With HSE06, we obtain for orthorhombic BaCaCdP₂ (space group Cmc2₁, #36) a computed bandgap of 1.55 eV.
With MS2, we obtain for orthorhombic ordered Al₀.₅In₀.₅P₀.₂₅As₀.₂₅Sb₀.₅ (space group Fmm2, #42) a computed bandgap of 0.53 eV.
Calculations on wolframite-type indium orthovanadate (space group P2/c, #13) with HSE12s yield a computed bandgap of 3.38 eV.
With DD-RSH-CAM, we obtain for tetragonal Rb₄OBrI (space group I4mm, #107) (constrained to the K₄OBrI lattice) a computed bandgap of 3.88 eV.
Calculations on tetragonal ScRh₂Cu (space group P4/mmm, #123) with PBEsol+SOC yield a computed bandgap of 0.00 eV.
With B1WC, we obtain for trigonal ordered Mg₀.₅Zn₀.₅Se (space group P3m1, #156) (-1% strain applied along the [0001] axis) a computed bandgap of 2.63 eV.
With HSE03, we obtain for cubic PdInSn (space group F4̄3m, #216) a computed bandgap of 0.00 eV.
With DSH, we obtain for tetragonal Li₅PS (space group P4/mmm, #123) (-0.8% strain applied along the [001] axis) a computed bandgap of 2.64 eV.
With HSE06, we obtain for monoclinic ordered WS₀.₅Te₀.₅Se (space group Cm, #8) a computed bandgap of 1.14 eV.
In experiments on In0.5Ga0.5P (phase not stated), the band gap is 1.8 eV. Calculations on CuAu-ordered In₀.₅Ga₀.₅P with OFR2 yield a computed bandgap of 1.09 eV.
In the lab, unstrained CaMoO4 (tetragonal scheelite, I41/a) shows a band gap of 3.79 eV (powder, UV-vis diffuse reflectance). With r2SCAN0, we obtain for scheelite-type calcium molybdenum oxide (space group I4₁/a, #88) (-1.5% strain applied along the [110] axis) a computed bandgap of 6.08 eV.
Calculations on Si3C (space group P-3m1) (+2% uniaxial strain along [11-20]) with HSE06 yield a computed bandgap of 0.00 eV.
With mBJ, we obtain for tetragonal Ba₃Sc₂O₆ (space group I4/mmm, #139) a computed bandgap of 4.01 eV.
Calculations on ScGa2AlN4 (space group Amm2) (+1.5% uniaxial strain along [100], other dimensions held) with r²SCAN yield a computed bandgap of 2.68 eV.
Calculations on rhombohedral MgAl₂Se₄ (space group R3̄m, #166) with DD-RSH-CAM yield a computed bandgap of 2.50 eV.
In experiments on CaAl2S4 (Fddd), the band gap is 4.63 eV (single crystal, 300 K, optical energy gap). With HSE06+D3(BJ), we obtain for rhombohedral calcium thioaluminate (space group R3̄m, #166) a computed bandgap of 2.86 eV.
Calculations on Zn2SSe (space group P3m1) (+1% biaxial strain in the (0001) plane, other dimensions held) with HSE06 yield a computed bandgap of 2.63 eV.
Calculations on tetragonal ordered Rb₀.₅K₀.₅Au₂P (space group I4̄, #82) with ωB97X yield a computed bandgap of 4.83 eV.
Calculations on SbGaSO6 (space group P312) with HSE06 yield a computed bandgap of 2.72 eV.
With LDA, we obtain for CoPd2Al3 (space group P4/mmm) a computed bandgap of 0.00 eV.
Calculations on monoclinic MoPAs (space group C2/m, #12) with r²SCAN yield a computed bandgap of 0.00 eV.
With HSE06, we obtain for Hf6NiGe2 (space group P-62m) a computed bandgap of 0.00 eV.
With TM, we obtain for cubic MoGe (space group Pm3̄m, #221) (constrained to the MoSi lattice) a computed bandgap of 0.00 eV.
With HSE06, we obtain for trigonal Al₃P₂As (space group P3m1, #156) (under biaxial strain of +2.25% in the (0001) plane, other dimensions fixed) a computed bandgap of 2.19 eV.